{"formula": "rhombohedral AuCu3O2", "sg": "R-3m", "xc": "GGA-PBEsol", "lowest zone-center optical phonon frequency (negative if imaginary) [1/cm]": 65.66}
{"formula": "InAlN2O8", "sg": "C2", "xc": "SevenNet-l3i5 (machine-learned potential)", "volume per atom [A^3/atom]": 12}
{"formula": "rhombohedral NiCl2", "sg": "R-3m", "case": "cell parameters taken from NiBr2", "xc": "rev-vdW-DF2", "lowest zone-center optical phonon frequency (negative if imaginary) [1/cm]": 151.9}
{"formula": "Cd7S5Se2", "sg": "R3m", "xc": "rSCAN", "remark": "doubtful: it includes the strain energy of another functional's geometry", "E_f [eV per atom]": -0.8}
{"formula": "hexagonal WS2", "sg": "P63/mmc", "case": "cell parameters taken from WSe2", "xc": "B3PW91", "calculated VBM–CBM gap [eV]": 1.6, "observed": "WS2 (layered van der Waals crystal, P63/mmc): band gap 1.4 eV (300 K, ionic liquid-gated ambipolar transistor transfer curves)"}
{"formula": "Sn2BiTaO6", "sg": "I4/m", "xc": "GGA-PBE", "harmonic mean of the directional hole effective masses [m0]": 0.459}
{"formula": "rhombohedral SbAlO3", "sg": "R-3c", "xc": "GGA-PBE", "E_f [eV per atom]": -2.0}
{"formula": "cubic Pt3Fe", "sg": "Pm-3m", "case": "cell parameters taken from Ni3Fe", "xc": "SCAN", "magnetic moment [Bohr magnetons per atom]": 1.0, "observed": "unstrained Fe0.25Pt0.75 (alloy, Fm-3m): saturation moment per atom 0.94 μB (4.2 K, magnetization)"}